Hf₃Mn₂Pd(110) surface (P4/mmm, no. 123), film thickness 6.7 Å
functional: HSEsol
density of states within about 0.2 eV of the Fermi level: 0.590 states/eV per atom
spin polarisation near the Fermi level: -27.78 %
largest spin moment on one atom: 3.699 μB

CuAuSn (F-43m, no. 216), neutral gold-on-copper antisite defect (Au_Cu), simulation box of 24 atoms
functional: WC
density of states within about 0.4 eV of the Fermi level: 0.339 states/eV per atom

NaCl-type plutonium antimonide
functional: LDA
density of states within about 0.4 eV of the Fermi level: 3.682 states/eV per atom
spin polarisation near the Fermi level: 94.71 %
largest spin moment on one atom: 4.781 μB
experiment: ordered moment = 0.75 μB (single crystal, for Pu, neutron diffraction)

Co₂NiPt₃Cu₈ (C2, no. 5)
functional: PBEsol
formation energy: 0.0 eV/atom

In₄P₃As (P3m1, no. 156)
functional: r²SCAN
electron effective mass: 0.06 m_e

Cd₅ZnS₂Se₄(10-10) surface (P31m, no. 157), film thickness 12.6 Å
functional: PBEsol
electron affinity: 4.4 eV

NbRh (Pmma, no. 51), niobium-site indium (In_Nb) (site 1 of 2), sublattice concentration 1/12
functional: HSE06
substitution energy: 0.2 eV

ZrPdIn₂(001) surface (Cmcm, no. 63), film thickness 10.4 Å
functional: optB88-vdW
work function: 4.3 eV

Ga₅PSb₄ (I-4, no. 82), gallium-site silicon (Si_Ga) (next to 4 Sb), sublattice concentration 1/20
functional: r²SCAN
lattice constant a: 9.487 Å
lattice constant c: 6.009 Å
mean distance from the doped site to its 4 nearest neighbours: 2.614 Å
change in volume per atom: 0.847 %

Ba₂ZnGa₄Ge₃ (P-4m2, no. 115), neutral zinc-on-germanium antisite defect (Zn_Ge) (4-fold site), simulation box of 30 atoms
functional: r²SCAN
mean outward shift of the defect site's first shell of neighbours: -0.037 Å
largest shift of a host atom: 0.082 Å

Cs₂Na₂Mg₃CdSb₄ (Cm, no. 8)
functional: SevenNet-0 (machine-learned potential)
bulk modulus: 17 GPa

BaSrS₂O₈ (P-3m1, no. 164), strontium-site lanthanum (La_Sr), 25% La-doped
functional: RS-DDH
calculated widest gap near the Fermi level: 6.182 eV
calculated gap between filled and empty levels: 2.371 eV
net spin moment of the cell: 1 μB
largest spin moment on one atom: 0.335 μB

TaNbW₄ (P-3m1, no. 164), tantalum-site zirconium (Zr_Ta), sublattice concentration 1/6
functional: HSE06
density of states within about 0.4 eV of the Fermi level: 0.453 states/eV per atom

MgZrTiO₅ (C2/m, no. 12)
functional: rMS-RPBEl
formation energy: -3.0 eV/atom

CdIn₂GeAs₄(100) surface (I-42m, no. 121), film thickness 12.0 Å
functional: r²SCAN
work function: 3.9 eV

BaCa₂MgSi₂O₈ (P-3, no. 147), oxygen-site sulfur (S_O) (4-fold site), 12.5% S-doped
functional: SCAN
calculated widest gap near the Fermi level: 4.980 eV
calculated gap between filled and empty levels: 4.980 eV

Zr6Bi2As (P31m), Y substituting for Zr (11-fold site), 1 in 18
functional: LDA
density of states within about 0.4 eV of the Fermi level: 0.820 states/eV per atom

Al₂Si₂O₇ (P2₁/c, no. 14), neutral silicon-on-aluminum antisite defect (Si_Al), simulation box of 44 atoms
functional: PBEsol
calculated widest gap near the Fermi level: 2.970 eV
calculated gap between filled and empty levels: 0.657 eV

In2S (R-3m), neutral In vacancy (3-fold site), 24-atom cell, In-rich
functional: r²SCAN
remark: doubtful: it includes the strain energy of another functional's geometry
formation energy: -0.1 eV

Ba₃Hf₂ZrO₉ (P-3m1, no. 164), oxygen-site chlorine (Cl_O) (next to 1 Hf and 1 Zr), sublattice concentration 1/18
functional: SevenNet-l3i5 (machine-learned potential)
substitution energy: 3.4 eV

Ga₃AlAs₂Sb₂ (Pm, no. 6), gallium-site zinc (Zn_Ga) (site 3 of 3), sublattice concentration 1/12
functional: SCAN+rVV10
calculated gap between filled and empty levels: 0.000 eV

SrMg₂Ir₂ (I4/mmm, no. 139)
functional: PBEsol
formation energy: -0.2 eV/atom

Sc₂In₁₀CN₁₁ (P1, no. 1)
functional: PBEsol0
calculated widest gap near the Fermi level: 1.996 eV
calculated gap between filled and empty levels: 1.996 eV
largest spin moment on one atom: 0.603 μB

CdHg₄Se₃Te₂(100) surface (Imm2, no. 44), film thickness 8.9 Å
functional: PBEsol
electron affinity: 4.6 eV